Q: What does DFT-LDA give for wurtzite zinc(II) oxide?
A: The volume per atom is 11.5 A^3/atom.
In the lab, it shows a volume of 11.90 Å³/atom (293 K, diffraction).

Q: What does DFT-LDA give for monoclinic O₅SbTa (Pm) ((100) in-plane biaxial strain of +0.8%)?
A: The volume per atom is 13.6 A^3/atom.